Relaxed structures from a DFT study of cubic ZnS (F-43m) with Al on 1.56% of the Zn sites (4.0×10²⁰ cm⁻³); periodic array of neutral dopants, at the undoped r2SCAN lattice

They can include metastable forms, forms that only their symmetry keeps from distorting, and reference structures, such as a clean host or a free molecule. Many lattices were held, and may come from another functional.

A doped cell (1 Al, 64 S and 63 Zn atoms), relaxed in r2SCAN on the undoped crystal's lattice:
128
Lattice="0 10.7802 10.7802 10.7802 0 10.7802 10.7802 10.7802 0" pbc="T T T"
Al 0 0 0
Zn 5.39 5.39 -0.002
S 1.315 1.315 1.315
S 4.037 4.037 1.349
S 6.744 6.744 1.349
S 9.466 9.466 1.315
S 4.037 1.349 4.037
S 1.349 4.037 4.037
S 6.737 4.043 4.043
S 4.043 6.737 4.043
S 9.431 6.744 4.037
S 6.744 9.431 4.037
S 12.126 9.434 4.05
S 9.434 12.126 4.05
Zn 5.39 -0.002 5.39
Zn -0.002 5.39 5.39
Zn 5.39 5.39 5.39
Zn 10.782 5.39 5.39
Zn 8.087 8.087 5.396
Zn 5.39 10.782 5.39
Zn 10.78 10.78 5.406
Zn 13.474 13.474 5.396
S 6.744 1.349 6.744
S 4.043 4.043 6.737
S 9.431 4.037 6.744
S 1.349 6.744 6.744
S 6.737 6.737 6.737
S 12.125 6.738 6.738
S 4.037 9.431 6.744
S 9.432 9.432 6.741
S 14.823 9.436 6.738
S 6.738 12.125 6.738
S 12.129 12.129 6.741
S 9.436 14.823 6.738
Zn 8.087 5.396 8.087
Zn 5.396 8.087 8.087
Zn 10.782 8.088 8.088
Zn 8.088 10.782 8.088
Zn 13.473 10.778 8.088
Zn 10.778 13.473 8.088
Zn 16.164 13.474 8.087
Zn 13.474 16.164 8.087
S 6.744 4.037 9.431
S 12.126 4.05 9.434
S 4.037 6.744 9.431
S 9.432 6.741 9.432
S 14.823 6.738 9.436
S 6.741 9.432 9.432
S 12.127 9.433 9.433
S 17.51 9.434 9.434
S 4.05 12.126 9.434
S 9.433 12.127 9.433
S 14.82 12.129 9.432
S 6.738 14.823 9.436
S 12.129 14.82 9.432
S 9.434 17.51 9.434
S 9.466 1.315 9.466
S 1.315 9.466 9.466
Zn 5.39 5.39 10.782
Zn 10.78 5.406 10.78
Zn 8.088 8.088 10.782
Zn 13.473 8.088 10.778
Zn 5.406 10.78 10.78
Zn 10.78 10.78 10.78
Zn 16.154 10.78 10.78
Zn 8.088 13.473 10.778
Zn 13.473 13.473 10.782
Zn 18.845 13.495 10.81
Zn 10.78 16.154 10.78
Zn 13.495 18.845 10.81
S 9.434 4.05 12.126
S 6.738 6.738 12.125
S 12.129 6.741 12.129
S 4.05 9.434 12.126
S 9.433 9.433 12.127
S 14.82 9.432 12.129
S 6.741 12.129 12.129
S 12.127 12.127 12.127
S 17.51 12.126 12.126
S 9.432 14.82 12.129
S 14.823 14.823 12.125
S 12.126 17.51 12.126
Zn 13.474 5.396 13.474
Zn 10.778 8.088 13.473
Zn 16.164 8.087 13.474
Zn 8.088 10.778 13.473
Zn 13.473 10.782 13.473
Zn 18.845 10.81 13.495
Zn 5.396 13.474 13.474
Zn 10.782 13.473 13.473
Zn 16.162 13.481 13.481
Zn 21.53 13.495 13.495
Zn 8.087 16.164 13.474
Zn 13.481 16.162 13.481
Zn 18.859 16.178 13.481
Zn 10.81 18.845 13.495
Zn 16.178 18.859 13.481
Zn 13.495 21.53 13.495
S 9.436 6.738 14.823
S 6.738 9.436 14.823
S 12.129 9.432 14.82
S 9.432 12.129 14.82
S 14.823 12.125 14.823
S 12.125 14.823 14.823
S 17.518 14.822 14.822
S 14.822 17.518 14.822
Zn 13.474 8.087 16.164
Zn 10.78 10.78 16.154
Zn 8.087 13.474 16.164
Zn 13.481 13.481 16.162
Zn 18.859 13.481 16.178
Zn 16.17 16.17 16.17
Zn 13.481 18.859 16.178
Zn 18.859 18.859 16.162
S 9.434 9.434 17.51
S 12.126 12.126 17.51
S 14.822 14.822 17.518
S 17.518 17.518 17.518
Zn 13.495 10.81 18.845
Zn 10.81 13.495 18.845
Zn 21.53 18.845 18.845
Zn 18.845 21.53 18.845
Zn 16.178 13.481 18.859
Zn 13.481 16.178 18.859
Zn 18.859 16.162 18.859
Zn 16.162 18.859 18.859
Zn 13.495 13.495 21.53
Zn 18.845 18.845 21.53
